Simulation summary

| formula | space group | system | experiment | functional | remark | result |
|---|---|---|---|---|---|---|
| Ge₂S₃Se | - | 2D sheet | - | LDA | - | ionization energy 6.08 eV |
| Ga7P2Bi2Sb3 | R3m | at 8 GPa | - | PBEsol | - | volume 24.0 Å³/atom |
| NiSbSn | R-3m | - | - | PBEsol | - | density 8.093 g/cm³; mean distance to the nearest neighbour 2.662 Å; lattice constant a 4.489 Å; lattice constant c 21.11 Å; mean distance from the Ni site to its 8 nearest neighbours 2.713 Å |
| C₁₆H₂₂Br₆F₂As₂Sn | P1̄ | - | - | LDA | - | mean electron effective mass 1.42 m_e |
| Sc6AlSn | P4/mmm | - | - | r2SCAN+SOC | - | volume 22.3 Å³/atom |
| V₂MnIr₉ | P4/mmm | - | - | SevenNet-0 (machine-learned potential) | not the ground state | bulk modulus 251 GPa |
| NbWAu₈ | P4/m | - | - | MACE-MPA-0 (machine-learned potential) | - | shear modulus (Hill average) 37.70 GPa; Young's modulus (Hill average) 105.0 GPa; elastic constant C11 205.9 GPa; elastic constant C12 136.0 GPa; elastic constant C13 144.7 GPa; elastic constant C33 196.2 GPa |
| MgAu₂F₁₂ | P4̄m2 | 2 GPa | - | r2SCAN+D3(BJ) | - | volume 14.1 Å³/atom |
| GeSi₂ | P3̄m1 | biaxially strained by +2.4% in the (0001) plane | - | r2SCAN | - | energy relative to the unstrained cell 15.82 meV/atom; mean in-plane stress, positive in tension 4.951 GPa |
| PbMg₂Se₂Te | Immm | ε_[001] = +0.75%, uniaxial | - | HSE06 | - | calculated band gap 1.04 eV |
| elpasolite Cs₂NaYBr₆ | Fm3̄m | biaxially strained by +1.6% in the (001) plane | unstrained Cs2NaYBr6 (Fm-3m): volume = 36.12 Å³/atom (diffraction) | LDA | - | volume 33.8 Å³/atom |
| MgLu₂SiSe₆ | R3̄ | - | - | SevenNet-l3i5 (machine-learned potential) | without LO-TO splitting | highest zone-center phonon frequency 276 cm-1 |
| CsRbO₂ | C2/c | - | - | HSE06 | - | calculated band gap 3.30 eV |
| Ca₄Mg₄Si₃Ge | I4mm | biaxially strained by +0.5% in the (001) plane | - | PET-MAD-S 1.6 (machine-learned potential) | - | energy relative to the unstrained cell 0.363 meV/atom; mean in-plane stress, positive in tension 0.489 GPa |
| C₂₄H₁₄N₂O₂Se₂ | P2₁/c | - | - | HSE06+D3 | - | calculated smallest direct gap 1.638 eV |
| NaSrLaBr₆ | P3 | - | - | PET-MAD-S 1.6 (machine-learned potential) | - | lowest optical phonon at the zone centre (negative if imaginary) 50.88 cm⁻¹ |